Within GGA-PBEsol, tetragonal SiS₂ (+1.6% (100) biaxial strain) is found to have a volume of 22 Å³/atom. As measured, unstrained SiS2 (I-42d) has a volume of 21.34 Å³/atom (diffraction).